DFT results

Formula; Symmetry; Functional; Mean atomic volume [Å³ per atom]; experiment
BeF2; I-42d, tetragonal; r²SCAN; 13; BeF2 (P6222): volume = 12.43 Å³/atom (diffraction)
As2O3; R3m; HSE06+D3; 18; As2O3 (P21/c): volume = 16.25 Å³/atom (100 K, diffraction)
Al2Se3; Cc, monoclinic; r²SCAN; 25; volume = 24.63 Å³/atom (diffraction)
BaWCu2; Pmma; r²SCAN; 22; -
ErNi2ScO5; P-1, triclinic; r²SCAN+U; 11; -
GaTiN2; Amm2, orthorhombic; r²SCAN; 10; -
PdCrSe3; P21/m; r²SCAN+rVV10; 20; -
Mg2SbI; Cmcm; r²SCAN+rVV10; 32; -
MnFeHfN3; Pnma, orthorhombic; r²SCAN; 11; -
NaMn2PtAs; P4/nmm, tetragonal; r²SCAN; 18; -
tetradymite-type Bi2Te2Se; -; r²SCAN+rVV10; 33; -
TaBeB; P-62m, hexagonal; r²SCAN; 10; -
WMo3N6; C2/m; r²SCAN; 11; -
ThC; Cm; r²SCAN; 19; ThC (Fm-3m): volume = 24.46 Å³/atom (diffraction)
Sr6Ge; P4/nmm, tetragonal; r²SCAN; 50; -
NiCrO2; P2_1/m, monoclinic; r²SCAN+U; 11; -
UReO6; P2_12_12_1, orthorhombic; r²SCAN+rVV10; 16; -
MoNi2Si2; Pbca; r²SCAN; 12; -
NaAlGe2P4; I-4, tetragonal; HSE06; 22; -
MnHf2TaN5; C2/m; r²SCAN; 13; -
Mn3CoGe; P213; r²SCAN; 13; -
β′-CuZn; -; r²SCAN; 12; volume = 12.77 Å³/atom (diffraction)
Ca5Cr3O13; P6_3/m, hexagonal; r²SCAN; 13; -
Mo4Tc6O27; P-3m1, trigonal; r²SCAN+U; 19; -